DFT results

## Ru5Os4Ga3Al3Si9 (space group P-1, #2)
HSE06 results
theoretical smallest direct gap: 0.78 eV

## Cs5SnAs2P (space group P2_1/c, #14)
HSE06 results
theoretical smallest direct gap: 1.37 eV
theoretical energy gap including spin-orbit interaction: 1.26 eV

## TlLa2VMo2O12 (space group P4/nbm, #125)
r2SCAN results
theoretical smallest direct gap: 2.76 eV

## TeO2 (space group Pbca)
HSE06+D3 results
theoretical smallest direct gap: 3.42 eV
mass per unit volume: 6.17 g/cc
signed distance to the hull of all other phases (positive above): 76 meV atom⁻¹
experiment: optical gap = 3.7 eV (optical absorption), density = 5.9 g/cm³ (tellurite, specific gravity of mineral)

## InSnSbO6 (space group P42nm)
r2SCAN results
theoretical smallest direct gap: 1.58 eV

## CsKAl2O4 (space group Pca21)
r2SCAN results
theoretical smallest direct gap: 4.84 eV

## CsPbF3 (cesium lead fluoride) (space group Ima2, #46)
HSE06 results
theoretical smallest direct gap: 5.13 eV

## Hg2CdZnS4 (space group P-42m, #111)
HSE06 results
theoretical smallest direct gap: 1.42 eV

## LiPaTcBi (space group F-43m, #216)
HSE06 results
theoretical smallest direct gap: 0.79 eV
mass per unit volume: 11.88 g/cc
signed distance to the hull of all other phases (positive above): 254 meV atom⁻¹

## CaSn2O4 (space group Imma, #74)
HSE06 results
theoretical smallest direct gap: 2.63 eV
theoretical energy gap including spin-orbit interaction: 2.22 eV

## Ca7(CN2)3F8 (space group R-3m, #166)
r2SCANh results
theoretical smallest direct gap: 5.23 eV
signed distance to the hull of all other phases (positive above): 10 meV atom⁻¹

## In2(PO4)F (space group Pna2_1, #33)
HSE06 results
theoretical smallest direct gap: 3.65 eV
mass per unit volume: 4.54 g/cc
signed distance to the hull of all other phases (positive above): 15 meV atom⁻¹

## AcNbO4 (space group P21/c)
HSE06 results
theoretical smallest direct gap: 5.81 eV

## AgIn2SbTe2 (space group I-4m2, #119)
HSE06 results
theoretical smallest direct gap: 0.50 eV

## W3Si4O8S6 (space group P-62m, #189)
r2SCAN+rVV10 results
theoretical smallest direct gap: 2.34 eV

## GaSe (space group Pnnm)
r2SCANh results
theoretical smallest direct gap: 2.37 eV
theoretical energy gap including spin-orbit interaction: 2.00 eV
mass per unit volume: 4.71 g/cc
signed distance to the hull of all other phases (positive above): 98 meV atom⁻¹
experiment: GaSe (P-6m2): smallest direct gap = 2.13 eV (10 K, quoted from Cingolani 1988); GaSe (hexagonal, P63/mmc): density = 5.03 g/cm³; GaSe (phase not stated): band gap = 2.09 eV (298 K)